Computed values

Calculations on Zn8La3 (space group Immm) with DFT (r2SCAN) yield a number of electrons in occupied 5d states per La atom of 2.7, a La 5d-band center vs. EF (occupied states) of -1.70 eV, a number of electrons in occupied 4f states per La atom of 0.2, a La 4f-band center vs. EF (occupied states) of -1.21 eV, a number of electrons in occupied 3d states per Zn atom of 10 and a Zn 3d-band center vs. EF (occupied states) of -7.25 eV.
With r²SCAN+rVV10, we obtain for CuZnBr4 (space group I-4) a DOS effective mass md* of the conduction band of 3.4 m_0, an effective density of states at the conduction band edge at 300 K of 1.5e+20 cm⁻³, an energy separation to the next conduction band of the same spin of 3.26 eV, an E_CBM(opposite spin) − E_CBM of 3.29 eV, an effective mass of a hole (m*h) of 2.5 m_0 and a density-of-states mass md* for holes of 5.0 m_0.
Calculations on dibarium germanate (space group Pnma) with DFT (r2SCAN) yield a number of electrons in occupied 2p states per O atom of 5.2 and an occupied O 2p band center relative to the valence band maximum of -1.39 eV.
Calculations on TiInCuS3 (space group P2_1/m) with DFT (r2SCAN) yield an average QTAIM charge of Cu of 0.47 e, an average QTAIM charge of In of 0.78 e, an average QTAIM charge of Ti of 1.82 e and an average QTAIM charge of S of -1.02 e.
With DFT (r2SCAN), we obtain for CuFe2Y5 (space group I4/mcm) a maximum ρλ over the transport axes of 40.6 ×10⁻¹⁶ Ω m² and a degree of transport spin polarisation of 32 %.
Calculations on gold monosulfide (space group C2/m) with r²SCAN + SOC yield a hole-band spin splitting of 0.00 meV, a linear spin-splitting coefficient for holes of 0.00 eV Å, a conduction band spin-splitting energy of 0.00 meV and a spin-splitting parameter α of the conduction band of 0.00 eV Å.
With r²SCAN+rVV10, we obtain for C5H9N2O8Tm (space group C222_1) a minimum nitrogen–hydrogen bond distance d_min of 1.02 angstrom, a minimum hydrogen–carbon bond distance d_min of 1.09 angstrom, a minimum carbon–oxygen bond distance d_min of 1.25 angstrom and a minimum thulium–oxygen bond distance d_min of 2.24 angstrom.
With r²SCAN+rVV10 shifted to the HSE06 gap, we obtain for GdLiRb2Br6 (space group Fm-3m) a n∞ of 1.73, a high-frequency dielectric constant ε∞ of 3.01, a RI at 589 nm of 1.76, a constringence of 39, a direct optical absorption onset E_onset at 1 μm⁻¹ of 5.16 eV and a calculated optical absorption onset relative to Eg of 0.08 eV.
Calculations on Np2LiKCl8 (space group P-1) with r²SCAN+rVV10 yield an electron mass 4° off the c-axis of 15 m_0.
Calculations on Rb2NpO2Cl4 (space group C2/m) with r²SCAN+U yield a Np magnetic moment of 0.81 μ_B and an O magnetic moment of -0.04 μ_B.
With DFT (r2SCAN), we obtain for La4NiIr (space group C2/m) (remark: metallic, and in good metals electrons carry most of the heat) a Pugh's ductility index (B/G) of 2.18, a longitudinal elastic wave velocity (vl) of 2.37 km/s, a transverse elastic wave velocity vt of 1.27 km/s, an average sound velocity of 1.42 km/s, a T_Debye of 132 K and a minimum lattice thermal conductivity κ_min of 0.27 W/(m K).
With r²SCAN+rVV10 shifted to the HSE06 gap, we obtain for C2H5IN6PbS (space group P2_1/c) a direct optical absorption onset E_onset at 1 μm⁻¹ of 3.90 eV, a calculated optical absorption onset relative to Eg of 0.02 eV, a direct optical absorption onset E_onset at 10 μm⁻¹ of 4.10 eV, a coefficient of direct absorption for 589 nm light of 0.00 per μm and an ideal solar cell efficiency for a 0.5 μm thick absorber with direct absorption only of 0.1 %.
Calculations on cubic perovskite NpBaO3 with DFT (r2SCAN) yield a DOS effective mass md* of the conduction band of 2.4 m_0, an effective density of states at the conduction band edge at 300 K of 9.5e+19 cm⁻³, an energy separation to the next conduction band of the same spin of 0.00 eV, an effective mass of a hole (m*h) of 2.2 m_0, a density-of-states mass md* for holes of 3.2 m_0 and an effective density of states in the valence band at 300 K of 1.5e+20 cm⁻³.
Calculations on MgAg3F6 (space group P2_1/c) with r²SCAN shifted to the HSE06 gap yield a 589 nm refractive index along an indicatrix axis inclined at 54° to a of 1.70, a refractive index n along [010] at λ = 589 nm of 1.77 and a n(589 nm) at 25° from c of 1.65.
Experiment gives Sr2RhO4 (I41/acd) a Debye temperature of 440 K (roughly, from the low-temperature heat capacity, on a single crystal). Calculations on distrontium rhodate (space group I4/mmm) with DFT (r2SCAN) (remark: metallic, and in good metals electrons carry most of the heat) yield a Pugh's ductility index (B/G) of 2.03, a longitudinal elastic wave velocity (vl) of 6.27 km/s, a transverse elastic wave velocity vt of 3.42 km/s, an average sound velocity of 3.81 km/s, a T_Debye of 475 K and a minimum lattice thermal conductivity κ_min of 1.3 W/(m K).
With DFT (r2SCAN), we obtain for RhTl2Rb2O6 (space group C2/m) a number of electrons in occupied 4d states per Rh atom of 6.9, a Rh 4d-band center vs. EF (occupied states) of -3.23 eV, a number of electrons in occupied 2p states per O atom of 4.9 and an O 2p-band center vs. EF (occupied states) of -2.88 eV.
Calculations on Yb4Ge3Si (space group Pmm2) with DFT (r2SCAN) yield an unscreened intraband plasma energy of 2.72 eV, a minimum principal-axis bare plasma energy ħω_p,min of 2.29 eV, a lowest plasmon frequency of 14.05 eV, a solar absorptivity of the opaque material of 56 %, a T_vis of a 10 nm film of 39 % and a hyperbolic window width of 0.00 eV.
Calculations on Pb2RbF5 (space group Immm) with DFT (r2SCAN) yield a VB1–VB2 splitting of 0.39 eV.
Calculations on ScTbNa2Se4 (space group P2/m) with DFT (r2SCAN) yield a conduction-band effective mass of 0.74 m_0.
Calculations on Fe4Mn4Ca3Sr5O24 (space group Cm) with r²SCAN+U yield a Sr 4d projected DOS at the Fermi level (states/eV per Sr atom) of 0.004, a Ca 3d projected DOS at the Fermi level (states/eV per Ca atom) of 0.005, a Mn 3d projected DOS at the Fermi level (states/eV per Mn atom) of 0.054, a Fe 3d projected DOS at the Fermi level (states/eV per Fe atom) of 0.14 and an O 2p projected DOS at the Fermi level (states/eV per O atom) of 0.14.
Calculations on Ir3K2O9 (space group I23) with DFT (r2SCAN) yield a density of states at the Fermi energy of 0.23 per eV per atom.
Calculations on TlAgTcCl6 (space group P-31c) with r²SCAN+rVV10 yield a largest sphere-integrated spin magnetic moment of 2.02 μ_B.
With r²SCAN+rVV10 shifted to the HSE06 gap, we obtain for YRbSe2 (space group R-3m) a direct optical absorption onset E_onset at 1 μm⁻¹ of 3.62 eV, a calculated optical absorption onset relative to Eg of 0.85 eV, a direct optical absorption onset E_onset at 10 μm⁻¹ of 3.66 eV, a coefficient of direct absorption for 589 nm light of 0.00 per μm and an ideal solar cell efficiency for a 0.5 μm thick absorber with direct absorption only of 0.6 %.
With DFT (r2SCAN), we obtain for Rh5MgY2Si2 (space group P4/mbm) an E_f of -0.98 eV/atom.
With DFT (r2SCAN), we obtain for TaTiHf2N (space group P4/mmm) an E_f of -0.77 eV/atom.
With r²SCAN+rVV10, we obtain for USnTe (space group P4/nmm) a number of electrons in occupied 6d states per U atom of 2.6, a number of electrons in occupied 5f states per U atom of 3.0, a U 5f-band center vs. EF (occupied states) of -0.41 eV, a number of electrons in occupied 5s states per Sn atom of 1.3, a Sn 5s-band center vs. EF (occupied states) of -6.94 eV and a number of electrons in occupied 5p states per Sn atom of 2.6.
Calculations on NbCoRuIn (space group F-43m) with DFT (r2SCAN) yield a number of electrons in occupied 4d states per Nb atom of 4.1, a Nb 4d-band center vs. EF (occupied states) of -2.87 eV, a number of electrons in occupied 3d states per Co atom of 7.8, a Co 3d-band center vs. EF (occupied states) of -2.35 eV, a number of electrons in occupied 4d states per Ru atom of 7.4 and a Ru 4d-band center vs. EF (occupied states) of -2.51 eV.
Calculations on In4Ag6Ba (space group P-6) with DFT (r2SCAN) yield an atomic volume of 22.7 A^3/atom.
Calculations on SnCuIrTi (space group F-43m) with DFT (r2SCAN) yield a VB1–VB2 splitting of 0.00 eV.
Calculations on Al2CoZr (space group Pnma) with DFT (r2SCAN) yield a net magnetization of 0.00 μB per atom.
With r²SCAN+U+rVV10, we obtain for RbMnBr3 (space group P63/mmc) a Curie–Weiss temperature of -117 K.
With DFT (r2SCAN), we obtain for Y2OC2N4 (space group C2/c) a VB1–VB2 splitting of 0.00 eV.